Calculated properties

Calculations on orthorhombic Rb$_2$AuCl (rubidium gold chloride) (Cmcm, orthorhombic) (-2.4% axial strain in the [010] direction) with PET-OMAD-S (machine-learned potential) yield a lowest optical phonon at the zone centre (negative if imaginary) of 25.07 cm⁻¹. Calculations on BaAg2S2 (I4/mmm) with MS1 yield a volume of 22.8 Å³/atom. Experiment gives BaAg2S2 (P-3m1) a volume of 23.97 Å³/atom (diffraction). With GGA-PBEsol, we obtain for tetragonal intermetallic La$_2$InSn (P4/mmm, tetragonal) (at the lattice parameters of La$_2$InGa) a lowest optical phonon at the zone centre (negative if imaginary) of 71.81 cm⁻¹. With r2SCAN+D3(BJ), we obtain for PSI (C2/m) a theoretical smallest direct gap of 1.487 eV. Calculations on Cs$_2$NaLuCl$_6$ double perovskite (Fm$\bar{3}$m, cubic) with LAK (remark: doubtful: it includes the strain energy of another functional's geometry) yield an energy of formation of -2.53 eV/atom. When it is measured, the formation enthalpy is -2390 kJ/mol (ideal cryolite (elpasolite), cubic, single crystal, 298 K, solution calorimetry with thermochemical cycle). With DFT-LDA, we obtain for orthorhombic MoWGe$_4$ (molybdenum tungsten germanide) (Cmmm, orthorhombic) (at 6 GPa) a theoretical band gap of 0.00 eV. Calculations on La2Pd2SiAs (P-6m2) (at 2 GPa) with HSE06 hybrid DFT yield a theoretical band gap of 0.00 eV. Calculations on tetragonal AlB$_2$As$_3$ (I$\bar{4}$m2, tetragonal) with HSE06 hybrid DFT yield a theoretical smallest direct gap of 1.444 eV. Calculations on tetragonal CaAgCdSi$_2$ (calcium silver cadmium silicide) (I$\bar{4}$m2, tetragonal) with HISS yield a theoretical band gap of 0.00 eV. Calculations on tetragonal intermetallic PtNiCu$_2$ (P4/mmm, tetragonal) with GGA-PBEsol (remark: doubtful) yield a mean Fermi velocity of 2.394 10⁵ m/s. With DFT-LDA, we obtain for tetragonal ZrNiSi (zirconium nickel silicide) (P4/nmm, tetragonal) a density of states within about 0.2 eV of the Fermi level of 0.586 states/eV per atom. Calculations on rhombohedral In$_3$Al$_2$P$_4$N (R3m, rhombohedral) with GGA-PBEsol yield an energy of formation of -0.23 eV/atom. Calculations on triclinic InAlS$_2$ (indium aluminum sulfide) (P$\bar{1}$, triclinic) with GGA-PBEsol yield a mean electron mass of 0.19 m_e. With HSE06 hybrid DFT, we obtain for tetragonal intermetallic Ta$_2$Ir (I4/mmm, tetragonal) a volume of 16.7 Å³/atom. With DFT-LDA, we obtain for tetragonal intermetallic Ti$_2$CuAl$_5$ (P4/mmm, tetragonal) an energy of formation of -0.28 eV/atom. Calculations on trigonal Cs$_2$PbF$_6$ (cesium lead fluoride) (P$\bar{3}$m1, trigonal) (at 4.5 GPa) with r2SCAN meta-GGA yield a static permittivity of 5.7. With r2SCAN+D3(BJ)-ATM, we obtain for tetragonal intermetallic La$_3$AuZn$_2$ (P4/mmm, tetragonal) a volume of 26.1 Å³/atom. With PET-OMAD-S (machine-learned potential), we obtain for Zr3NbN4 (Pm-3m) a volume of 11.5 Å³/atom. With DFT-LDA, we obtain for Ti2CdCl4 (C2/m) (at 2 GPa) a lowest optical phonon at the zone centre (negative if imaginary) of 15.49 cm⁻¹. With GGA-PBEsol, we obtain for CaCu3 (R-3m) a phonon-limited resistivity at 300 K of 8.3 μΩ cm. With GGA-PBEsol, we obtain for tetragonal Na$_3$LiO$_2$ (sodium lithium oxide) (P$\bar{4}$m2, tetragonal) a mean electron mass of 0.37 m_e. With MVS, we obtain for tetragonal diindium pentatelluride (In$_2$Te$_5$) (I4/m, tetragonal) a theoretical smallest direct gap of 1.988 eV. With r2SCAN meta-GGA, we obtain for orthorhombic Ca$_4$MgTe$_5$ (calcium magnesium telluride) (Immm, orthorhombic) (biaxially strained by +2% in the (001) plane, cell otherwise fixed) (remark: without LO-TO splitting) a top optical phonon of 207 cm-1. With r2SCAN meta-GGA, we obtain for orthorhombic intermetallic SrLiIn$_4$Pd$_2$ (Immm, orthorhombic) a density of 7.139 g/cm³, a mean distance to the nearest neighbour of 2.733 Å, a lattice constant a of 4.279 Å, a lattice constant b of 8.087 Å, a lattice constant c of 10.31 Å and a mean distance from the Li site to its 2 nearest neighbours of 2.508 Å.